[DFT (r2SCAN)] Lu2Te3 (R-3), (11-20) surface, 11.0 Å film: E_vac − E_VBM = 5.82 eV
[EAM (force field)] Au2CuTa(110) surface (No. 99), 4.1 Å thick film: E_surf = 1.46 J m⁻²
[DFT (r2SCAN)] Ba2GeO4 (P21/m): m_e* = 0.44 m₀
[DFT (r2SCAN)] CuGa3Ge (No. 152): D_calc = 6.790 g cm⁻³, average nearest-neighbor distance ⟨d_NN⟩ = 2.483 Å, a-axis lattice constant = 6.038 Å, unit-cell parameter c = 8.023 Å, average distance from Ge to its 8 nearest neighbors = 2.764 Å, average distance from Ga to its 8 nearest neighbors = 2.733 Å
[DFT (r2SCAN)] CSi4 (No. 12), neutral V_C center, 30-site supercell, μ_Si at the Si-rich limit: energy of formation = 1.27 eV
[DFT (r2SCAN)] O6Ta2V (No. 136), P_O center (site 2 of 2), 1-in-24 replacement (remark: not the ground state): total magnetic moment per cell = 11 Bohr magnetons, largest atomic spin magnetic moment = 2.165 Bohr magnetons
[hybrid DFT (HSE06)] Y2ScGa3O9 (P63): average volume per atom = 11.8 Å^3/atom
[GW (G0W0@r2SCAN)] MgPbSe3Sn(11-20) surface (No. 156), 4.1 Å thick film: calculated smallest valence-to-conduction band gap at the same k-point = 3.726 eV
[DFT (r2SCAN)] BiGeO5Sb (No. 8): direction-averaged hole mass m_h (harmonic mean) = 3.277 m₀, energy of mixing ΔE_mix (reference states: Bi2GeO5 and Sb2GeO5, both in space group Cmc21) = 5.631 meV atom⁻¹
[rVV10] CaF12Sb2 (No. 5), ultrathin sheet, layer count 2: cleaving energy = 0.22 J m⁻²
[DFT (PBEsol)] Ba2GeIn4Sn3 (No. 115), neutral V_In center (site 3 of 3), 30-atom simulation cell: density of states N(E) averaged over approximately E_F ± 0.4 eV = 0.416 states/eV per atom
[MACE-MPA-0 (machine-learned potential)] NpP (Pm-3m): average volume per atom = 19.3 Å^3/atom
[hybrid DFT (HSE06)] ordered Sn0.125Ge0.875 (No. 115): calculated width of the largest electronic gap close to E_F = 0.338 eV, calculated ε(lowest unoccupied) − ε(highest occupied) = 0.338 eV [lab value: Sn0.125Ge0.875 (alloy, Fd-3m): band gap = 0.46 eV (film, 295 K, photoluminescence peak)]
[hybrid DFT (HSE06)] AlMgRh2 (No. 225), neutral C_i center, 32-atom supercell, elemental reference states (remark: doubtful: it includes the strain energy of another functional's geometry): energy of formation = 3.04 eV
[AM05] AuBaCaClO2 (No. 10): direction-averaged hole mass m_h (harmonic mean) = 2.821 m₀, energy of mixing ΔE_mix (reference states: Ba2AuO2Cl and Ca2AuO2Cl, both in space group R-3m) = 31.25 meV atom⁻¹
[HSEsol] Hf3C2Sb (P63/mmc): density of states N(E) averaged over approximately E_F ± 0.4 eV = 0.291 states/eV per atom
[r2SCAN+D3(BJ)-ATM] CuGa2AsSe2 (Cmc21), (110) surface, 11.9 Å film: E_vac − E_VBM = 4.84 eV
[DFT (r2SCAN)] AlGa3P3Sb (No. 38), Ti_Al center, 1-in-4 replacement: substitutional energy = 0.80 eV
[hybrid DFT (HSE06)] CrIr5(010) surface (No. 65), 11.4 Å thick film (remark: doubtful): work function = 5.44 eV
[BEEF-vdW] MgO10P2V2 (No. 12), Fe_V center, 1-in-6 replacement (remark: doubtful: it includes the strain energy of another functional's geometry): substitutional energy = 4.23 eV
[rev-vdW-DF2] AuCa2NPt (No. 123): density of states N(E) averaged over approximately E_F ± 0.4 eV = 0.440 states/eV per atom
[MACE-MPA-0 (machine-learned potential)] Zr3Co2PtAl3 (P-62m), (10-10) surface, 12.0 Å film: E_surf = 1.95 J m⁻²
[hybrid DFT (HSE06)] GeSi7 (P1), neutral Ge interstitial, 32-atom cell, Si-rich (remark: doubtful: it includes the strain energy of another functional's geometry): energy of formation = 4.68 eV
[mBEEF] HMgN(110) surface (No. 40), 5.3 Å thick film: calculated electronic band gap = 2.22 eV
[DFT (PBEsol)] Ba2Ga4Pd3Sn (No. 21), neutral V_Pd center (5-fold site), 30-atom simulation cell: density of states N(E) averaged over approximately E_F ± 0.4 eV = 0.517 states/eV per atom
[DFT (r2SCAN)] O6Ta2Ti(001) surface (No. 136), 17.8 Å thick film: work function = 3.44 eV
[DFT (LDA)] Co2Cu5 (No. 166): magnetic moment per atom = 0.44 μ_B/atom
[DFT (PBEsol)] As7Gd2Ni12 (No. 174), La_Gd center (18-fold site), 1-in-4 replacement: density of states N(E) averaged over approximately E_F ± 0.4 eV = 0.619 states/eV per atom, spin polarization P close to the Fermi level = -5.91 %, total magnetic moment per cell = 21.16 Bohr magnetons, largest atomic spin magnetic moment = 6.981 Bohr magnetons
[hybrid DFT (HSE06)] RuPd2NiGe2 (P42/nmc): density of states N(E) averaged over approximately E_F ± 0.4 eV = 0.444 states/eV per atom
[r2SCAN+D3(BJ)] HfSSeTe4Zr2 (No. 8): average volume per atom = 28.9 Å^3/atom
[DFT (r2SCAN)] SrAuBi2, (100) film, about 7 Å thick (on the ordered crystal's own axes), with Ba for the outermost Sr (remark: doubtful): density of states N(E) averaged over approximately E_F ± 0.2 eV = 0.583 states/eV per atom
[DFT (PBEsol)] Au3Cu (Pm-3m), Bi substituting for Au, 1 in 24 (remark: doubtful): density of states N(E) averaged over approximately E_F ± 0.4 eV = 0.317 states/eV per atom